Calculated properties

KNaLi2Be4P4 (space group #12) by r2SCAN+rVV10 -> conduction-band effective mass 0.45 mₑ
Cs4AgI3 (space group #65), at 4 gigapascals by vdW-DF3-opt1 -> atomic volume 41.3 A^3/atom
Ca2Au (space group #64), uniaxial strain ε = -0.5% along [100] by r2SCAN meta-GGA -> electronic DOS in a window of about ±0.2 eV centered on the Fermi energy 0.745 states/eV per atom
Ba2Bi (space group #139) by PET-MAD-S 1.6 (machine-learned potential) -> atomic volume 44.6 A^3/atom
Ga4PAsSb2 (space group Pmm2) by SevenNet-l3i5 (machine-learned potential) -> arithmetic mean of the Voigt and Reuss shear moduli 25.99 GPa, Hill-averaged Young's modulus 66.86 GPa, Hill-averaged Poisson ratio 0.286, empirical-model Hv 3.925 GPa, polycrystalline longitudinal sound velocity 4.117 km s⁻¹, transverse elastic wave velocity in the polycrystal 2.253 km s⁻¹
RbK3Na4S4 (space group #107), sheared by +5.4% between the [100] and [001] axes by r2SCAN meta-GGA -> static dielectric constant κ 8.0
Pt6CdAg3 (space group #6) by DFT (PBEsol) -> crystallographic density D_x 17.05 g cm⁻³, mean nearest-neighbour (NN) spacing 2.777 Å, lattice parameter a 4.805 Å, b 2.791 Å, unit cell dimension c 11.78 Å, angle β between the conventional lattice vectors a and c 97.66 degrees
NaAlS2 (space group #166), lattice parameters set to AgAlS2 values by r2SCAN+D4 -> theoretical band gap 2.13 eV
Ag4Zn2SnGeS8 (space group #1) by DFT (PBEsol) -> highest Gamma-point phonon wavenumber of the calculated cell 367.7 cm-1, enthalpy of mixing ΔH_mix from the Pc end members Ag2ZnSnS4 and Ag2ZnGeS4 2.250 meV per atom, reciprocal of the direction-averaged inverse hole effective mass 0.321 mₑ
Ti4WCu3 (space group #123) by DFT (PBEsol) (remark: without LO-TO splitting) -> highest-frequency Γ mode without LO–TO splitting 285 cm-1
magnesite (magnesium carbonate) (space group #167), biaxial ε_∥ = +1.5%, (0001) plane by DFT (PBEsol) -> atomic volume 9.5 A^3/atom; vs experimental value: unstrained MgCO3 (R-3c): volume 9.29 Å³/atom (diffraction)
In2AlP2As (space group #119), biaxial ε_∥ = +0.8%, (001) plane by r2SCAN meta-GGA -> out-of-plane strain ε_⊥ for the (001) orientation -0.867 %